DFT results

At the DFT-PBEsol level, CsRbNiBr5 (No. 44) shows a volume of 34.2 Å³ per atom. According to DFT-HSE06, Zn3InGaSe6 (No. 146) has a computed band gap of 2.04 eV. At the DFT-r2SCAN level, ZrGe5As8 (No. 82) shows an energy of formation of 0.04 eV per atom. At the DFT-r2SCAN level, CsKSF6 (No. 149) (keeping the CsKSeF6 lattice) shows an onset of strong absorption (10 per μm) of 4.343 eV, a reflectance at 589 nm of 5.265 %, a refractive index at 589 nm of 1.596, an extinction coefficient at 589 nm of 0.000, a refractive index at 193 nm of 1.503 and an extinction coefficient at 193 nm of 0.004. At the B3LYP level, Cd3AsCl2Br (No. 6) shows a computed band gap of 1.85 eV. At the MACE-MPA-0 (machine-learned potential) level, Sc5Ga2C3 (R-3m) shows a volume of 16.2 Å³ per atom. According to rVV10, C13H16Ru (P-1) (at 8 GPa) has a computed band gap of 2.92 eV. According to DFT-r2SCAN, Ir3PtAl4 (No. 10) has a density of 13.05 g/cm³, a mean distance to the nearest neighbour of 2.579 Å, a lattice constant a of 4.308 Å, a lattice constant b of 2.926 Å, a lattice constant c of 9.045 Å and a β of the conventional cell of 100.9 °. According to GFN1-xTB (tight binding), TaW3S2Se6 (P-6m2) has a computed band gap of 0.00 eV. At the DFT-r2SCAN level, Pt3AgCu4 (No. 25) (-3% axial strain in the [010] direction) shows a volume of 13.7 Å³ per atom. According to DFT (LDA), C6H2Cl2O4 (No. 14) (at 1.5 gigapascals) has a computed smallest direct gap of 0.814 eV. According to DFT-r2SCAN, ordered Hf0.5Ti0.5O2 (No. 113) (+0.5% (001) biaxial strain) (remark: doubtful) has a mean electron mass of 3.61 electron masses. At the HSE06+BSE level, TlYbF3 (No. 221) shows a reflectance at 589 nm of 9.948 % and a refractive index at 589 nm of 1.921. According to DFT-HSE06, ScZr5 (No. 8) (at 1 gigapascals) has a computed band gap of 0.00 eV. At the DFT-r2SCAN level, A15 V3Sn (Pm-3n) shows a volume of 15.1 Å³ per atom. In experiments on V3Sn (Pm-3n), the volume is 15.23 Å³/atom (diffraction). At the DFT-r2SCAN level, ordered Mg0.5Cd0.25Hg0.25Te (No. 82) (-1.5% (001) biaxial strain) shows a computed smallest direct gap of 1.590 eV. At the MACE-MPA-0 (machine-learned potential) level, Sm2Au2In (Cmmm) shows a bulk modulus of 64 GPa. According to MACE-MPA-0 (machine-learned potential), CaSi4O4 (No. 141) has a lowest optical phonon at the zone centre (negative if imaginary) of -199.1 cm⁻¹. According to DFT-PBEsol, NbPd3Ge2 (No. 194) (keeping the NbNi3Ge2 lattice) has a reflectance at 589 nm of 54.87 %, a refractive index at 589 nm of 2.916, an extinction coefficient at 589 nm of 3.242, a refractive index at 193 nm of 1.758 and an extinction coefficient at 193 nm of 2.067. At the EAM (force field) level, ordered W0.5Mo0.5 (No. 35) (+2% (001) biaxial strain) shows a volume of 16.2 Å³ per atom. According to r²SCAN+rVV10, Mo2TiSe6 (No. 162) has a density of states within about 0.2 eV of the Fermi level of 0.430 states/eV per atom. At the GW (G0W0@PBEsol) level, fluorite-type SiO2 shows a computed smallest direct gap of 3.593 eV. When SiO2 (P42/mnm) is measured, the optical gap is 8.75 eV (single crystal, 290 K, optical absorption threshold). According to DFT-PBEsol, HfTiNbSn (No. 99) (remark: without LO-TO splitting) has a top optical phonon of 248 cm⁻¹. According to DFT-PBEsol, ordered KSbTe0.5Se1.5 (No. 1) has an energy of formation of -0.61 eV per atom.